Relaxed structures from a DFT study of interstitial Ag in ZnTe (F-43m)

They can include metastable forms and reference structures, such as a clean host or a free molecule. Learned potentials proposed many of the starting structures, and made any amorphous part.

A periodic cell (AgTe64Zn64, atomic moments summing to 0.5 μB), relaxed in r2SCAN+rVV10:
129
Lattice="-12.1628 0 12.1628 0 12.1628 12.1628 -12.1628 12.1628 0" pbc="T T T"
Zn -0.003 0.008 0.003
Zn -6.072 6.064 0.037
Zn -9.151 9.139 0.046
Zn -3.039 0.006 3.039
Zn -6.08 3.04 3.039
Zn -0.003 3.043 3.038
Zn -3.043 6.079 3.041
Zn -6.086 9.124 3.041
Zn -9.125 12.165 3.041
Te -4.561 4.555 4.562
Te -7.604 7.598 4.56
Te -10.648 10.641 4.557
Te -13.683 13.683 4.56
Zn -6.066 0.042 6.064
Zn -9.122 3.039 6.083
Zn -3.039 3.04 6.08
Zn -6.082 6.083 6.081
Zn -0.038 6.063 6.068
Zn -15.155 9.139 6.052
Zn -9.125 9.124 6.078
Zn -3.042 9.124 6.084
Zn -12.164 12.168 6.078
Zn -6.082 12.166 6.082
Zn -9.147 15.169 6.058
Te -7.602 4.557 7.601
Te -10.644 7.599 7.601
Te -4.561 7.599 7.603
Te -7.602 10.641 7.602
Te -13.675 10.65 7.601
Te -16.716 13.69 7.603
Te -10.653 13.677 7.607
Te -13.692 16.71 7.608
Zn -9.138 0.04 9.137
Zn -12.164 3.04 9.122
Zn -6.084 3.04 9.121
Zn -15.168 6.064 9.129
Zn -9.123 6.08 9.121
Zn -3.041 6.083 9.124
Zn -12.164 9.124 9.119
Zn -6.079 9.125 9.123
Zn -15.221 12.146 9.115
Zn -9.121 12.167 9.121
Zn -3.04 12.166 9.125
Zn -12.193 15.175 9.12
Zn -6.056 15.168 9.149
Zn -0.044 9.146 9.15
Zn -9.184 18.191 9.184
Te -10.643 4.555 10.643
Te -13.678 7.602 10.646
Te -7.601 7.599 10.642
Te -16.744 10.608 10.621
Te -10.64 10.64 10.64
Te -4.557 10.641 10.647
Te -13.704 13.653 10.641
Te -16.723 16.719 10.642
Te -19.763 13.688 10.65
Te -7.608 13.678 10.654
Te -10.675 16.678 10.665
Te -13.689 19.755 10.655
Zn -18.249 12.145 12.144
Zn -15.204 3.045 12.164
Zn -9.122 3.04 12.163
Zn -12.162 6.082 12.16
Zn -6.079 6.082 12.16
Zn -15.212 9.118 12.154
Zn -9.12 9.124 12.163
Zn -12.17 12.152 12.159
Zn -6.077 12.168 12.164
Zn -15.209 15.192 12.158
Zn -9.126 15.181 12.184
Zn -12.18 18.238 12.175
Zn -15.198 21.286 12.165
Te -13.683 4.562 13.682
Te -16.719 7.602 13.69
Te -10.648 7.603 13.678
Te -19.764 10.649 13.69
Te -13.692 10.632 13.676
Te -7.604 10.652 13.675
Te -22.805 13.683 13.684
Te -16.727 13.655 13.663
Te -10.651 13.658 13.692
Te -4.559 13.684 13.683
Te -19.758 16.711 13.673
Te -13.688 16.703 13.681
Te -7.61 16.707 13.69
Te -16.71 19.755 13.674
Te -10.661 19.752 13.692
Te -13.683 22.807 13.683
Zn -9.133 6.064 15.166
Zn -12.167 9.122 15.198
Zn -6.051 9.146 15.158
Zn -15.206 12.156 15.197
Zn -9.12 12.156 15.209
Zn -18.247 15.178 15.175
Zn -12.163 15.196 15.205
Zn -15.194 18.241 15.19
Zn -9.125 18.244 15.203
Zn -12.167 21.286 15.199
Te -19.74 19.754 16.628
Te -13.689 7.604 16.717
Te -16.726 10.641 16.726
Te -10.64 10.625 16.727
Te -19.759 13.678 16.714
Te -13.676 13.661 16.719
Te -7.605 13.688 16.713
Te -22.807 16.722 16.721
Te -16.704 16.68 16.692
Te -10.642 16.718 16.723
Te -13.674 19.752 16.706
Te -16.724 22.805 16.727
Zn -12.157 12.157 18.246
Zn -15.185 15.185 18.242
Zn -18.182 18.198 18.182
Zn -12.161 18.243 18.241
Zn -21.28 21.284 18.243
Ag -19.786 19.637 19.748
Te -16.632 19.75 19.737
Te -13.69 10.651 19.761
Te -16.713 13.678 19.758
Te -10.652 13.687 19.762
Te -19.761 16.627 19.764
Te -13.675 16.708 19.757
Te -22.899 19.753 19.787
Te -19.773 22.893 19.755
Zn -18.277 21.261 21.255
Te -13.685 13.684 22.806
Te -16.726 16.725 22.804
Te -22.804 22.806 22.805
Te -19.793 19.747 22.897

A periodic cell (AgTe27Zn27, charge +1), relaxed in r2SCAN+rVV10 with forces of up to 0.15 eV/Å left:
55
Lattice="9.1221 0 -9.1221 0 9.1221 -9.1221 9.1221 9.1221 0" pbc="T T T"
Zn 15.218 15.204 -18.218
Te 16.794 16.718 -16.761
Te 10.69 10.631 -16.707
Te 13.716 13.678 -16.709
Zn 15.286 18.153 -15.263
Zn 9.128 6.082 -15.184
Zn 9.202 12.169 -15.185
Zn 12.205 15.203 -15.192
Te 10.657 7.587 -13.677
Te 13.712 10.639 -13.673
Te 10.688 13.694 -13.666
Te 16.747 13.676 -13.68
Te 13.729 16.732 -13.699
Te 7.781 10.602 -13.591
Zn 3.105 9.165 -12.177
Zn 12.197 12.162 -12.164
Zn 9.188 15.246 -12.163
Zn 15.216 15.195 -12.175
Zn 12.036 6.125 -12.013
Zn 9.188 8.984 -12.024
Zn 6.168 12.238 -12.026
Te 16.751 10.625 -10.651
Te 13.699 13.687 -10.653
Te 10.71 16.764 -10.661
Te 10.611 4.504 -10.577
Te 7.59 7.535 -10.583
Te 13.709 7.581 -10.637
Te 10.656 10.641 -10.64
Te 4.612 10.657 -10.628
Te 7.689 13.746 -10.604
Zn 12.041 8.974 -9.182
Zn 15.219 12.157 -9.168
Zn 9.076 6.005 -9.054
Zn 3.102 6.131 -9.141
Zn 6.118 9.138 -9.098
Zn 0.066 9.159 -9.139
Zn 3.087 12.158 -9.094
Zn 9.152 12.157 -9.099
Te 13.614 10.58 -7.784
Te 10.608 7.533 -7.571
Te 4.596 7.617 -7.588
Te 7.634 10.648 -7.59
Te 10.651 13.746 -7.644
Te 7.565 4.485 -7.535
Zn 2.962 3.146 -6.105
Zn 6.125 6.128 -6.062
Zn 3.081 9.126 -6.059
Zn 9.151 9.14 -6.073
Zn 6.11 12.166 -6.071
Ag 5.333 2.267 -5.345
Te 10.679 10.661 -4.572
Te 4.55 4.716 -4.475
Te 7.645 7.62 -4.545
Zn 6.102 9.126 -3.041
Zn 9.131 12.152 -3.048

A periodic cell (AgTe27Zn27, charge +1), relaxed in r2SCAN+rVV10 with forces of up to 0.13 eV/Å left:
55
Lattice="9.1221 0 -9.1221 0 9.1221 -9.1221 9.1221 9.1221 0" pbc="T T T"
Te 10.659 10.557 -16.771
Te 16.766 16.654 -16.776
Te 13.638 13.682 -16.698
Zn 9.12 6.059 -15.175
Zn 12.153 9.099 -15.168
Zn 15.155 12.178 -15.166
Te 10.447 13.596 -13.757
Te 10.63 7.575 -13.665
Te 7.591 10.611 -13.663
Te 13.647 10.631 -13.651
Te 16.695 13.684 -13.656
Te 13.734 16.871 -13.744
Ag 12.76 14.555 -12.753
Zn 12.144 6.058 -12.152
Zn 9.128 9.102 -12.158
Zn 15.166 9.098 -12.156
Zn 18.228 12.168 -12.158
Zn 6.157 6.136 -12.107
Zn 12.112 12.069 -12.088
Te 16.77 10.549 -10.668
Te 10.701 16.627 -10.704
Te 10.621 4.545 -10.633
Te 7.601 7.639 -10.582
Te 13.658 7.572 -10.638
Te 4.544 10.648 -10.623
Te 10.589 10.614 -10.588
Te 7.564 13.656 -10.625
Te 13.773 13.595 -10.453
Zn 9.187 18.147 -9.182
Zn 12.145 3.049 -9.114
Zn 3.05 6.053 -9.054
Zn 9.12 6.067 -9.122
Zn 15.16 6.058 -9.117
Zn 12.16 9.096 -9.125
Zn 6.047 9.152 -9.079
Zn 9.078 12.174 -9.083
Zn 6.235 2.859 -9.038
Te 7.591 4.553 -7.593
Te 4.555 7.596 -7.574
Te 10.58 7.633 -7.608
Te 13.665 10.606 -7.595
Te 7.554 10.662 -7.563
Te 10.624 13.656 -7.576
Zn 6.229 0.043 -6.225
Zn 9.039 2.871 -6.223
Zn 3.034 3.034 -6.063
Zn 6.052 6.071 -6.058
Zn 12.091 6.127 -6.143
Zn 9.072 9.143 -6.057
Te 4.544 4.542 -4.552
Te 7.568 7.593 -4.558
Te 10.612 10.648 -4.563
Zn 3.027 0.051 -3.04
Zn 6.054 3.037 -3.034
Zn 9.046 6.064 -3.038

A periodic cell (AgTe27Zn27, charge +1), relaxed in HSE06:
55
Lattice="9.1221 0 -9.1221 0 9.1221 -9.1221 9.1221 9.1221 0" pbc="T T T"
Te 13.671 13.676 -16.756
Te 10.635 10.624 -16.734
Te 16.724 16.717 -16.726
Te 10.645 7.59 -13.685
Te 7.599 10.64 -13.685
Te 13.682 10.608 -13.683
Te 10.609 13.675 -13.696
Ag 13.675 13.702 -13.67
Te 16.753 13.68 -13.669
Te 13.683 16.75 -13.684
Zn 9.129 9.128 -12.193
Zn 6.156 6.167 -12.09
Zn 12.095 12.105 -12.091
Te 10.648 4.555 -10.649
Te 7.646 7.64 -10.6
Te 13.683 7.59 -10.646
Te 4.561 10.64 -10.649
Te 10.611 10.609 -10.611
Te 16.729 10.629 -10.638
Te 7.6 13.674 -10.649
Te 13.697 13.68 -10.611
Te 10.643 16.716 -10.645
Zn 6.109 3.015 -9.105
Zn 9.125 6.05 -9.121
Zn 3.023 6.103 -9.107
Zn 6.053 9.129 -9.117
Zn 12.194 9.126 -9.127
Zn 9.121 12.192 -9.12
Zn 9.122 18.234 -9.125
Te 7.597 4.555 -7.598
Te 4.561 7.592 -7.597
Te 10.605 7.636 -7.644
Te 7.629 10.609 -7.63
Te 13.682 10.64 -7.599
Te 10.647 13.677 -7.599
Zn 12.093 6.159 -6.155
Zn 6.106 0.018 -6.106
Zn 3.046 3.048 -6.077
Zn 9.106 3.013 -6.11
Zn 0.014 6.1 -6.1
Zn 6.077 6.08 -6.075
Zn 3.02 9.109 -6.102
Zn 9.12 9.126 -6.054
Zn 6.147 12.105 -6.142
Te 4.561 4.555 -4.563
Te 7.598 7.593 -4.564
Te 10.646 10.641 -4.564
Zn 3.017 0.019 -3.019
Zn 0.018 3.016 -3.015
Zn 6.079 3.049 -3.046
Zn 3.048 6.08 -3.047
Zn 9.109 6.102 -3.024
Zn 6.103 9.108 -3.02
Zn 3.016 3.015 -0.018
Zn 6.102 6.098 -0.014

A periodic cell (AgTe27Zn27, net moment 1 μB), relaxed in HSE06:
55
Lattice="9.1221 0 -9.1221 0 9.1221 -9.1221 9.1221 9.1221 0" pbc="T T T"
Te 13.713 13.681 -16.795
Te 10.642 10.656 -16.726
Te 16.73 16.738 -16.72
Te 10.644 7.607 -13.682
Te 7.604 10.646 -13.676
Te 13.685 10.579 -13.68
Ag 13.663 13.557 -13.696
Te 10.575 13.679 -13.656
Te 16.804 13.672 -13.719
Te 13.675 16.814 -13.692
Zn 12.169 6.097 -12.162
Zn 9.094 9.1 -12.174
Zn 15.172 15.186 -12.191
Zn 12.09 12.107 -12.081
Te 7.578 7.562 -10.667
Te 10.645 4.569 -10.645
Te 13.686 7.608 -10.641
Te 4.57 10.646 -10.64
Te 10.597 10.58 -10.607
Te 16.73 10.661 -10.638
Te 7.607 13.68 -10.64
Te 13.646 13.671 -10.56
Te 10.648 16.738 -10.638
Zn 9.125 0.019 -9.121
Zn 6.084 3.042 -9.096
Zn 3.016 6.106 -9.085
Zn 9.113 6.082 -9.132
Zn 6.073 9.101 -9.15
Zn 12.173 9.111 -9.101
Zn 9.124 12.173 -9.119
Te 7.601 4.569 -7.6
Te 4.563 7.608 -7.6
Te 10.638 7.583 -7.606
Te 7.637 10.582 -7.645
Te 13.675 10.643 -7.602
Te 10.643 13.674 -7.6
Zn 6.16 12.111 -6.153
Zn 6.093 0.044 -6.091
Zn 9.105 3.043 -6.085
Zn 3.047 3.054 -6.077
Zn 0.035 6.104 -6.104
Zn 6.083 6.097 -6.076
Zn 12.166 6.101 -6.083
Zn 3.024 9.119 -6.098
Zn 9.144 9.112 -6.071
Te 4.564 4.567 -4.559
Te 7.605 7.607 -4.559
Te 10.644 10.645 -4.569
Zn 3.033 0.045 -3.03
Zn 0.027 3.043 -3.04
Zn 6.085 3.056 -3.038
Zn 9.102 6.112 -3.012
Zn 6.109 9.12 -3.015
Zn 3.039 3.044 -0.018
Zn 6.114 6.113 -0.024

A periodic cell (AgTe27Zn27, charge -1), relaxed in HSE06:
55
Lattice="9.1221 0 -9.1221 0 9.1221 -9.1221 9.1221 9.1221 0" pbc="T T T"
Te 10.616 10.683 -16.77
Te 16.702 16.879 -16.756
Te 13.578 13.696 -16.706
Zn 12.09 9.138 -15.233
Zn 15.188 12.201 -15.225
Te 10.521 7.575 -13.819
Te 7.567 10.684 -13.719
Te 13.619 10.672 -13.749
Te 10.608 13.723 -13.727
Te 13.666 16.76 -13.701
Te 16.664 13.682 -13.588
Zn 12.07 6.151 -12.273
Zn 9.106 9.138 -12.248
Zn 15.143 9.189 -12.233
Zn 12.128 12.196 -12.213
Zn 9.107 3.06 -12.144
Zn 6.042 6.126 -12.142
Te 13.506 7.747 -10.837
Te 7.624 13.705 -10.757
Te 10.639 4.598 -10.678
Te 7.591 7.644 -10.675
Te 16.689 10.648 -10.68
Te 4.553 10.68 -10.664
Te 10.59 10.675 -10.72
Te 13.657 13.694 -10.676
Te 10.635 16.755 -10.665
Ag 15.049 6.267 -9.271
Zn 9.108 0.057 -9.152
Zn 3.07 6.125 -9.165
Zn 9.113 6.122 -9.157
Zn 12.111 9.192 -9.201
Zn 9.11 12.206 -9.156
Zn 15.184 12.183 -9.154
Zn 12.146 3.083 -9.142
Zn 6.066 9.148 -9.147
Zn 7.447 13.786 -7.765
Te 10.739 13.685 -7.671
Te 7.574 4.595 -7.643
Te 4.543 7.642 -7.623
Te 10.641 7.633 -7.642
Te 7.603 10.596 -7.614
Te 13.657 10.65 -7.648
Zn 8.986 15.124 -6.221
Zn 6.06 0.058 -6.106
Zn 3.071 3.064 -6.111
Zn 9.093 3.078 -6.122
Zn 6.062 6.121 -6.104
Zn 12.128 6.128 -6.088
Zn 9.13 9.116 -6.093
Te 4.542 4.596 -4.579
Te 7.578 7.632 -4.58
Te 10.63 10.68 -4.59
Zn 3.028 0.046 -3.061
Zn 6.076 3.084 -3.067
Zn 9.126 6.128 -3.084

A periodic cell (AgTe27Zn27, net moment 1 μB), relaxed in HSE06:
55
Lattice="9.1221 0 -9.1221 0 9.1221 -9.1221 9.1221 9.1221 0" pbc="T T T"
Te 13.703 13.674 -16.794
Te 10.639 10.645 -16.726
Te 16.728 16.726 -16.721
Te 10.643 7.605 -13.679
Te 7.603 10.64 -13.677
Te 13.686 10.585 -13.682
Ag 13.679 13.622 -13.698
Te 10.576 13.675 -13.665
Te 16.805 13.666 -13.712
Te 13.675 16.809 -13.691
Zn 12.166 6.091 -12.162
Zn 9.102 9.108 -12.169
Zn 15.186 15.19 -12.176
Zn 12.11 12.12 -12.099
Te 7.585 7.571 -10.662
Te 10.642 4.565 -10.642
Te 13.682 7.605 -10.641
Te 4.57 10.64 -10.642
Te 10.606 10.597 -10.615
Te 16.727 10.65 -10.639
Te 7.604 13.677 -10.643
Te 13.654 13.669 -10.557
Te 10.646 16.726 -10.639
Zn 9.122 0.006 -9.123
Zn 6.088 3.033 -9.096
Zn 3.022 6.101 -9.082
Zn 9.115 6.082 -9.131
Zn 6.078 9.107 -9.145
Zn 12.167 9.117 -9.109
Zn 9.127 12.176 -9.122
Te 7.604 4.565 -7.603
Te 4.568 7.607 -7.6
Te 10.635 7.589 -7.611
Te 7.637 10.593 -7.643
Te 13.675 10.637 -7.603
Te 10.646 13.671 -7.598
Zn 6.095 0.036 -6.095
Zn 3.05 3.048 -6.075
Zn 9.105 3.035 -6.088
Zn 0.037 6.098 -6.1
Zn 6.086 6.093 -6.079
Zn 12.155 6.102 -6.093
Zn 3.028 9.115 -6.094
Zn 9.139 9.115 -6.075
Zn 6.149 12.112 -6.144
Te 4.564 4.565 -4.56
Te 7.606 7.605 -4.562
Te 10.644 10.638 -4.57
Zn 3.028 0.036 -3.028
Zn 0.026 3.033 -3.036
Zn 6.082 3.05 -3.042
Zn 9.1 6.104 -3.018
Zn 6.101 9.113 -3.022
Zn 3.032 3.033 -0.019
Zn 6.106 6.105 -0.026

A periodic cell (AgTe27Zn27, charge -3), relaxed in HSE06:
55
Lattice="9.1221 0 -9.1221 0 9.1221 -9.1221 9.1221 9.1221 0" pbc="T T T"
Te 13.842 13.742 -16.868
Te 16.752 16.773 -16.755
Te 10.676 10.75 -16.69
Zn 12.152 9.153 -15.218
Zn 9.129 12.238 -15.133
Zn 12.357 15.129 -15.019
Te 16.884 13.678 -13.795
Te 10.652 7.63 -13.692
Te 13.712 10.558 -13.66
Te 7.64 10.65 -13.676
Ag 13.617 13.339 -13.746
Te 13.704 17.008 -13.661
Te 10.507 13.735 -13.529
Zn 14.962 15.023 -12.401
Zn 12.161 6.107 -12.17
Zn 6.069 12.13 -12.17
Zn 9.036 9.03 -12.145
Zn 15.241 9.146 -12.127
Zn 12.036 12.111 -12.052
Te 7.507 7.433 -10.738
Te 13.678 7.654 -10.654
Te 10.657 4.58 -10.632
Te 10.574 10.517 -10.591
Te 4.567 10.647 -10.599
Te 16.74 10.722 -10.631
Te 7.601 13.644 -10.644
Te 10.61 16.769 -10.62
Te 13.569 13.671 -10.485
Zn 6.103 9.03 -9.205
Zn 9.15 0.098 -9.098
Zn 6.044 3.08 -9.096
Zn 12.232 3.118 -9.114
Zn 2.974 6.112 -9.067
Zn 9.118 6.127 -9.122
Zn 12.128 9.065 -9.057
Zn 9.11 12.129 -9.134
Te 7.653 10.521 -7.666
Te 7.609 4.575 -7.587
Te 4.553 7.626 -7.596
Te 13.673 10.643 -7.612
Te 10.638 13.65 -7.609
Te 10.722 7.481 -7.516
Zn 6.194 12.125 -6.209
Zn 6.118 0.081 -6.115
Zn 0.063 6.113 -6.147
Zn 6.074 6.104 -6.084
Zn 9.184 9.068 -6.109
Zn 12.161 12.161 -6.086
Te 4.565 4.559 -4.556
Te 7.59 7.648 -4.564
Te 10.636 10.647 -4.571
Zn 0.03 3.086 -3.08
Zn 3.005 0.082 -3.005
Zn 9.002 6.126 -2.99
Zn 6.139 6.136 -0.123

A periodic cell (AgTe27Zn27, charge -2, net moment 1 μB), relaxed in HSE06:
55
Lattice="9.1221 0 -9.1221 0 9.1221 -9.1221 9.1221 9.1221 0" pbc="T T T"
Te 13.793 13.71 -16.854
Te 10.656 10.704 -16.711
Te 16.744 16.76 -16.732
Zn 12.155 9.143 -15.213
Zn 12.299 15.14 -15.077
Te 16.881 13.673 -13.782
Te 10.65 7.629 -13.682
Te 13.7 10.564 -13.667
Te 7.623 10.651 -13.674
Ag 13.623 13.404 -13.729
Te 13.676 16.956 -13.691
Te 10.521 13.703 -13.576
Zn 14.998 15.048 -12.366
Zn 12.166 6.109 -12.158
Zn 6.086 12.163 -12.157
Zn 9.046 9.053 -12.145
Zn 15.234 9.135 -12.134
Zn 12.063 12.119 -12.054
Te 7.502 7.459 -10.741
Te 10.649 4.576 -10.636
Te 13.683 7.638 -10.642
Te 10.576 10.539 -10.595
Te 4.573 10.65 -10.618
Te 16.734 10.702 -10.638
Te 7.612 13.668 -10.637
Te 10.637 16.76 -10.627
Te 13.582 13.67 -10.485
Zn 6.104 9.056 -9.194
Zn 9.131 0.057 -9.116
Zn 6.053 3.069 -9.096
Zn 12.203 3.087 -9.125
Zn 2.996 6.112 -9.055
Zn 9.104 6.124 -9.138
Zn 12.138 9.082 -9.067
Zn 9.121 12.148 -9.12
Te 7.646 10.545 -7.659
Te 7.607 4.572 -7.596
Te 4.565 7.628 -7.594
Te 13.673 10.644 -7.612
Te 10.646 13.661 -7.6
Te 10.692 7.505 -7.549
Zn 6.181 12.133 -6.176
Zn 6.102 0.078 -6.101
Zn 3.049 3.045 -6.078
Zn 0.069 6.11 -6.127
Zn 6.089 6.108 -6.079
Zn 9.175 9.085 -6.103
Zn 9.119 3.085 -6.041
Te 4.568 4.569 -4.555
Te 7.604 7.636 -4.558
Te 10.637 10.647 -4.572
Zn 0.032 3.074 -3.072
Zn 3.023 0.079 -3.021
Zn 9.053 6.12 -2.996
Zn 6.132 6.124 -0.077

A periodic cell (AgTe27Zn27, charge +1), relaxed in DD-RSH-CAM with forces of up to 0.11 eV/Å left:
55
Lattice="9.1221 0 -9.1221 0 9.1221 -9.1221 9.1221 9.1221 0" pbc="T T T"
Te 10.636 10.626 -16.733
Te 13.671 13.676 -16.746
Te 16.723 16.716 -16.725
Te 10.647 7.589 -13.686
Te 7.597 10.642 -13.685
Te 13.681 10.618 -13.682
Te 10.618 13.676 -13.697
Ag 13.675 13.702 -13.671
Te 16.744 13.68 -13.669
Te 13.683 16.743 -13.684
Zn 9.129 9.127 -12.197
Zn 6.165 6.175 -12.081
Zn 12.087 12.097 -12.082
Te 10.649 4.555 -10.65
Te 4.561 10.642 -10.65
Te 7.599 13.676 -10.65
Te 7.655 7.65 -10.59
Te 13.684 7.589 -10.648
Te 10.602 10.6 -10.602
Te 16.728 10.63 -10.639
Te 13.698 13.681 -10.62
Te 10.645 16.715 -10.646
Zn 6.108 3.016 -9.107
Zn 9.125 6.045 -9.121
Zn 3.025 6.1 -9.109
Zn 6.049 9.128 -9.117
Zn 12.198 9.125 -9.127
Zn 9.121 12.195 -9.12
Zn 9.122 18.233 -9.125
Te 10.595 7.646 -7.653
Te 7.596 4.555 -7.597
Te 4.56 7.591 -7.596
Te 7.638 10.601 -7.638
Te 13.683 10.642 -7.598
Te 10.648 13.678 -7.598
Zn 12.084 6.167 -6.163
Zn 6.156 12.096 -6.15
Zn 6.104 0.015 -6.104
Zn 3.046 3.049 -6.077
Zn 9.108 3.014 -6.108
Zn 0.011 6.097 -6.098
Zn 6.077 6.079 -6.075
Zn 3.022 9.11 -6.1
Zn 9.12 9.126 -6.05
Te 4.561 4.556 -4.563
Te 7.597 7.592 -4.563
Te 10.647 10.643 -4.563
Zn 3.019 0.016 -3.021
Zn 0.015 3.018 -3.017
Zn 6.078 3.049 -3.047
Zn 3.048 6.079 -3.047
Zn 9.112 6.099 -3.026
Zn 6.1 9.11 -3.023
Zn 3.018 3.016 -0.016
Zn 6.099 6.095 -0.011

A periodic cell (AgTe27Zn27, net moment 1 μB), relaxed in DD-RSH-CAM:
55
Lattice="9.1221 0 -9.1221 0 9.1221 -9.1221 9.1221 9.1221 0" pbc="T T T"
Te 13.715 13.682 -16.788
Te 10.643 10.658 -16.725
Te 16.73 16.738 -16.72
Te 10.646 7.608 -13.681
Te 7.605 10.648 -13.677
Te 13.686 10.586 -13.68
Ag 13.663 13.56 -13.696
Te 10.582 13.68 -13.655
Te 16.796 13.672 -13.72
Te 13.675 16.81 -13.692
Zn 12.169 6.097 -12.163
Zn 9.092 9.098 -12.175
Zn 15.179 15.192 -12.184
Zn 12.084 12.097 -12.077
Te 7.583 7.567 -10.662
Te 10.646 4.57 -10.644
Te 13.686 7.609 -10.642
Te 4.57 10.648 -10.639
Te 10.589 10.572 -10.6
Te 16.73 10.663 -10.638
Te 7.607 13.681 -10.641
Te 13.644 13.671 -10.568
Te 10.648 16.739 -10.638
Zn 6.072 9.099 -9.151
Zn 9.125 0.019 -9.121
Zn 6.084 3.043 -9.098
Zn 3.018 6.106 -9.087
Zn 9.113 6.079 -9.132
Zn 12.175 9.109 -9.101
Zn 9.124 12.174 -9.119
Te 7.644 10.574 -7.652
Te 7.601 4.569 -7.599
Te 4.564 7.609 -7.599
Te 10.632 7.587 -7.611
Te 13.676 10.644 -7.603
Te 10.644 13.675 -7.599
Zn 6.163 12.1 -6.159
Zn 6.093 0.042 -6.09
Zn 9.106 3.045 -6.084
Zn 3.048 3.053 -6.076
Zn 0.034 6.104 -6.103
Zn 6.082 6.096 -6.076
Zn 12.159 6.106 -6.09
Zn 3.025 9.12 -6.097
Zn 9.145 9.111 -6.069
Te 4.564 4.568 -4.559
Te 7.604 7.608 -4.559
Te 10.644 10.646 -4.568
Zn 3.033 0.043 -3.03
Zn 0.025 3.045 -3.04
Zn 6.084 3.055 -3.039
Zn 9.103 6.111 -3.013
Zn 6.107 9.12 -3.016
Zn 3.039 3.046 -0.017
Zn 6.112 6.112 -0.024

A periodic cell (AgTe27Zn27, charge -1), relaxed in DD-RSH-CAM:
55
Lattice="9.1221 0 -9.1221 0 9.1221 -9.1221 9.1221 9.1221 0" pbc="T T T"
Te 10.619 10.685 -16.771
Te 16.701 16.872 -16.757
Te 13.586 13.699 -16.705
Zn 12.087 9.136 -15.232
Zn 15.185 12.193 -15.217
Te 10.517 7.573 -13.823
Te 7.566 10.685 -13.717
Te 13.613 10.669 -13.747
Te 10.606 13.723 -13.728
Te 13.666 16.761 -13.7
Te 16.662 13.683 -13.585
Zn 12.066 6.149 -12.279
Zn 9.108 9.136 -12.251
Zn 15.146 9.189 -12.235
Zn 12.127 12.197 -12.214
Zn 9.11 3.059 -12.142
Zn 6.041 6.129 -12.139
Te 13.496 7.754 -10.848
Te 10.643 4.599 -10.678
Te 7.594 7.648 -10.674
Te 16.689 10.647 -10.68
Te 4.553 10.68 -10.663
Te 10.592 10.672 -10.725
Te 7.623 13.709 -10.748
Te 13.658 13.692 -10.675
Te 10.637 16.757 -10.665
Ag 15.037 6.279 -9.281
Zn 9.109 0.053 -9.152
Zn 3.072 6.128 -9.167
Zn 9.114 6.121 -9.157
Zn 12.11 9.192 -9.199
Zn 9.117 12.198 -9.16
Zn 15.185 12.182 -9.153
Zn 12.151 3.084 -9.142
Zn 6.066 9.148 -9.147
Zn 7.44 13.788 -7.772
Te 10.742 13.685 -7.672
Te 7.574 4.597 -7.644
Te 4.543 7.646 -7.619
Te 10.643 7.632 -7.643
Te 7.605 10.598 -7.613
Te 13.657 10.65 -7.647
Zn 8.991 15.121 -6.215
Zn 6.059 0.055 -6.105
Zn 3.073 3.063 -6.108
Zn 9.092 3.076 -6.123
Zn 6.061 6.12 -6.103
Zn 12.13 6.128 -6.088
Zn 9.131 9.113 -6.091
Te 4.543 4.597 -4.575
Te 7.578 7.632 -4.579
Te 10.629 10.682 -4.591
Zn 3.027 0.047 -3.062
Zn 6.076 3.084 -3.063
Zn 9.126 6.13 -3.081

A periodic cell (AgTe27Zn27, net moment 1 μB), relaxed in DD-RSH-CAM:
55
Lattice="9.1221 0 -9.1221 0 9.1221 -9.1221 9.1221 9.1221 0" pbc="T T T"
Te 13.705 13.675 -16.788
Te 10.64 10.646 -16.726
Te 16.728 16.725 -16.72
Te 10.644 7.607 -13.678
Te 7.604 10.642 -13.678
Te 13.687 10.592 -13.682
Ag 13.678 13.622 -13.698
Te 10.582 13.676 -13.663
Te 16.797 13.667 -13.713
Te 13.675 16.804 -13.691
Zn 12.166 6.091 -12.162
Zn 9.101 9.107 -12.17
Zn 15.193 15.195 -12.17
Zn 12.104 12.111 -12.095
Te 7.59 7.575 -10.658
Te 10.642 4.566 -10.642
Te 13.681 7.606 -10.641
Te 4.569 10.642 -10.641
Te 10.599 10.59 -10.609
Te 16.727 10.651 -10.64
Te 7.603 13.677 -10.644
Te 13.653 13.67 -10.565
Te 10.647 16.725 -10.639
Zn 9.121 0.005 -9.123
Zn 6.088 3.035 -9.098
Zn 3.023 6.102 -9.082
Zn 9.115 6.08 -9.131
Zn 6.077 9.106 -9.146
Zn 12.168 9.116 -9.109
Zn 9.127 12.178 -9.123
Te 7.644 10.586 -7.651
Te 7.605 4.566 -7.602
Te 4.569 7.61 -7.599
Te 10.63 7.594 -7.616
Te 13.676 10.638 -7.604
Te 10.647 13.671 -7.597
Zn 6.095 0.034 -6.094
Zn 3.051 3.047 -6.074
Zn 9.107 3.036 -6.088
Zn 0.036 6.099 -6.099
Zn 6.086 6.092 -6.079
Zn 12.148 6.106 -6.099
Zn 3.029 9.117 -6.093
Zn 9.14 9.115 -6.074
Zn 6.153 12.103 -6.15
Te 4.565 4.567 -4.56
Te 7.606 7.606 -4.562
Te 10.644 10.64 -4.569
Zn 3.029 0.035 -3.027
Zn 0.025 3.034 -3.036
Zn 6.081 3.05 -3.042
Zn 9.101 6.104 -3.019
Zn 6.1 9.114 -3.023
Zn 3.033 3.034 -0.017
Zn 6.105 6.104 -0.025
